First-principles data

Formula & Space group & Case & experimental value & Theory & Remark & Result \\
\hline
NiBr2 & R-3m & sheet, 3 layers & - & PBE+D3(BJ) & - & energy of cleavage 0.27 J m-2 \\
ordered W$_{0.25}$Mo$_{0.75}$Te$_{2}$ & Pmm2, no. 25 & neutral Te vacancy ($\mathrm{V_{Te}}$) (site 2 of 4), 24-atom simulation cell, with respect to the elemental phases & - & PET-OMat-S (machine-learned potential) & doubtful: it includes the strain energy of another functional's geometry & formation energy E$_{f}$ 2.71 eV \\
HgZnSSe & P3m1, no. 156 & - & - & r2SCAN+D4 & doubtful: it includes the strain energy of another functional's geometry & heat of formation -0.55 eV atom⁻¹ \\
WSSe & Cm, no. 8 & 2D sheet, 2L & - & HSE06@PBE & doubtful & ionization potential (IP) 5.28 eV \\
Ge$_{4}$H & - & 2D sheet, outermost H replaced by Br & - & WC & - & ionization potential (IP) 5.06 eV \\
Ta$_{2}$VC$_{3}$ & I4/mmm, no. 139 & neutral C vacancy ($\mathrm{Vac_{C}}$) (next to 2 Ta and 4 V), cell size N$_{atoms}$ = 30 & - & PBE & - & electronic density of states near the Fermi level (within about 0.4 eV) 0.425 states/eV per atom \\
δ-TiH2 & Fm-3m & F substituting for H, 1 in 16 & - & r2SCAN+rVV10 & - & electronic density of states near the Fermi level (within about 0.4 eV) 0.535 states/eV per atom \\
fcc metallic silver & - & - & - & PBEsol & - & electronic density of states near the Fermi level (within about 0.2 eV) 0.263 states/eV per atom; mean Fermi velocity ⟨v$_{F}$⟩ 14.16 10⁵ m/s \\
Ge$_{3}$C & P3m1, no. 156 & (11-20) face, d$_{slab}$ = 9.0 Å & - & revPBE+D3(BJ) & doubtful: it includes the strain energy of another functional's geometry & surface energy 0.73 J m-2 \\
HfZrN2 & C2/m & (010) surface, 6.5 Å film & - & revPBE & - & electronic density of states near the Fermi level (within about 0.2 eV) 0.453 states/eV per atom \\
orthorhombic copper germanium selenide & - & (100) face, d$_{slab}$ = 8.0 Å & - & PBEsol & - & WF 5.06 eV \\
VWN$_{2}$ & Imm2, no. 44 & (100) face, d$_{slab}$ = 4.2 Å & - & MACE-MPA-0 (machine-learned potential) & - & surface energy 2.03 J m-2 \\
ordered Hf$_{0.5}$Zr$_{0.5}$Se$_{2}$ & - & 2D sheet & - & PBEsol & - & ionization potential (IP) 5.50 eV \\
AlTaTe$_{4}$ & P2/m, no. 10 & 2D sheet, 2L & - & PBE+D3(BJ) & - & energy of cleavage 0.51 J m-2 \\
α-LiFeO2-type lithium indate & - & (100) face, d$_{slab}$ = 8.7 Å & LiInO2 (I41/amd): optical gap 4.0 eV (from a Tauc plot, at an unstated temperature, by diffuse reflectance, on a powder) & HSE06@PBE & - & calculated E$_{g}$ 3.28 eV \\
CoNi3Al4 & P4/mmm & - & - & PBEsol & - & electronic density of states near the Fermi level (within about 0.4 eV) 0.486 states/eV per atom \\
body-centered cubic radium & - & (110) face, d$_{slab}$ = 10.7 Å & - & PBEsol & - & electronic density of states near the Fermi level (within about 0.2 eV) 0.975 states/eV per atom \\
Hf$_{3}$TiC$_{2}$N$_{2}$ & P4mm, no. 99 & S-on-N substitution ($\mathrm{S_{N}}$) (next to 2 Hf and 4 Ti), site fraction 1/8 & - & PBE & doubtful & substitution energy E$_{sub}$ 1.04 eV \\
VW & Pm-3m, no. 221 & - & - & r²SCAN & - & V/N 14.5 Å^3/atom \\
Zr2SSe3 & Cm & sheet, 3 layers & - & rev-vdW-DF2 & doubtful & electron affinity χ 5.44 eV \\
Li$_{2}$TaNbO$_{6}$ & R-3, no. 148 & (11-20) face, d$_{slab}$ = 7.8 Å & - & PBE & - & ionization potential (IP) 6.92 eV \\
HfSi$_{2}$ (hafnium disilicide) & Fddd, no. 70 & (100) face, d$_{slab}$ = 6.3 Å & HfSi2 (Cmcm): work function 4.51 eV (298 K) & PBEsol & - & WF 3.90 eV \\
In$_{2}$Al$_{2}$P$_{3}$As & Pmm2, no. 25 & Cd-on-Al substitution ($\mathrm{Cd_{Al}}$) (next to 4 P), site fraction 1/8 & - & vdW-DF-cx & doubtful: it includes the strain energy of another functional's geometry & substitution energy E$_{sub}$ 1.67 eV \\
Mo2SSeTe2 & P3m1 & neutral Se-on-Te antisite (site 2 of 2), 24-atom cell, from the pure elements & - & LAK & doubtful: it includes the strain energy of another functional's geometry & formation energy E$_{f}$ -1.02 eV \\
wolframite-type scandium orthoniobate & - & neutral Sc-on-Nb antisite defect ($\mathrm{Sc_{Nb}}$), cell size N$_{atoms}$ = 24 & - & PBEsol & - & total magnetization of the cell 2 μB; largest local magnetic moment (spin contribution) 0.315 μB \\
Cs$_{2}$Y$_{2}$Hg$_{2}$Se$_{3}$S$_{3}$ & Cm, no. 8 & - & - & vdW-DF-cx & - & directionally averaged hole effective mass (harmonic mean) 0.498 m_0; ΔE$_{mix}$ vs. Cmcm CsYHgSe$_{3}$ and Cmcm CsYHgS$_{3}$ 10.12 meV atom⁻¹ \\
rh-indium sesquioxide & - & (0001) face, d$_{slab}$ = 12.1 Å & - & MACE-MPA-0 (machine-learned potential) & - & surface energy 1.15 J m-2 \\
CsLi$_{2}$Cl$_{3}$ & Cmcm, no. 63 & (110) face, d$_{slab}$ = 7.3 Å & - & MS2 & doubtful: it includes the strain energy of another functional's geometry & surface energy 0.10 J m-2 \\
cubic lanthanum(III) oxide & - & neutral native O interstitial ($\mathrm{O_{i}}$), 40-atom cell, La-rich growth conditions & - & PBEsol & - & formation energy E$_{f}$ 5.96 eV \\
TaNi3 & Pmmn & (100) surface, 6.4 Å film & - & PBEsol & - & calculated E$_{g}$ 0.00 eV \\
Au$_{2}$O$_{3}$ (digold trioxide) & Fdd2, no. 43 & - & a = 10.52, b = 12.827, c = 3.838 Å (diffraction, on the paper's own axes) & r²SCAN & - & lattice constant a 10.56 Å; unit-cell parameter b 12.89 Å; c 3.902 Å \\
Cd$_{3}$STe$_{2}$ & Cm, no. 8 & - & - & HSE06@PBE & - & calculated E$_{g}$ 0.96 eV \\